With rVV10, we obtain for BiSb3SeTe5 [Cm, monoclinic] a formation energy of -0.17 eV/atom. With AM05, we obtain for MnCo5P [P4/mmm, tetragonal] a magnetic moment per atom of 0.28 μ_B/atom. Calculations on Nb6Cr [C2/m, monoclinic] (uniaxially strained by -0.5% along [100]) with SevenNet-l3i5 (machine-learned potential) yield an average volume per atom of 17.5 Å³/atom. Calculations on BeCdSnSiP4 [I-4] with HSE06 yield a theoretical VBM–CBM gap of 1.52 eV. Calculations on KAlPH [P6_3mc, hexagonal] with PBEsol yield a formation energy of -0.50 eV/atom. As measured, unstrained Sr2Cr3As2O2 (I4/mmm) has an ordered moment of 3.1 μB (for Cr, 4 K, neutron powder diffraction). Calculations on Sr2Cr3As2O2 [I-4m2, tetragonal] ((001)-plane biaxial strain: -1%) with r2SCAN yield a density of states within about 0.2 eV of the Fermi energy of 0.358 states/eV per atom, a near-EF spin polarization of 23.39 %, a maximum local spin moment of 3.305 μB, a strain energy Es of 2.206 meV/atom and a mean in-plane normal stress in the tension-positive convention of -1.989 GPa. Calculations on Sc3S2 [R-3m, rhombohedral] (+6.75% [11-20]/[0001] shear strain) with HSE06 (remark: without LO-TO splitting) yield a highest optical phonon frequency at Γ of 370 cm^-1. Calculations on Ga4AlPAs4 [R3m, rhombohedral] ((0001)-plane biaxial strain: -0.75%) with r2SCAN yield an average volume per atom of 22.0 Å³/atom. Calculations on La4Y2SnSiC2 [I4/mmm, tetragonal] with HSE06 yield a theoretical VBM–CBM gap of 0.00 eV. With PBEsol, we obtain for In8PAs7 [R3m, rhombohedral] (remark: without LO-TO splitting) a highest optical phonon frequency at Γ of 309 cm^-1. With BLYP, we obtain for CdPt2In [Pmm2] (remark: doubtful) a formation energy of -0.31 eV/atom. With optB88-vdW, we obtain for HfNbRuZn [I4/mmm, tetragonal] (remark: doubtful: it relaxed to a cell whose proportions differ from the given one's by over 8%) a formation energy of -0.29 eV/atom. With PBEsol, we obtain for Cu2HgZrSe2Te2 [Fmm2, orthorhombic] ((100)-plane biaxial strain: +2%) a strain energy Es of 5.314 meV/atom and a mean in-plane normal stress in the tension-positive convention of 1.619 GPa. Calculations on CsCl-type KH ((001)-plane biaxial strain: -1.2%) with LDA yield a static εr of 9.0. Calculations on Al2Ir [Pmmm, orthorhombic] with r2SCAN+D3(BJ)-ATM+SOC yield an average volume per atom of 14.0 Å³/atom. With vdW-DF3-opt1, we obtain for MgZn2S3 [I-4m2] an average volume per atom of 20.3 Å³/atom.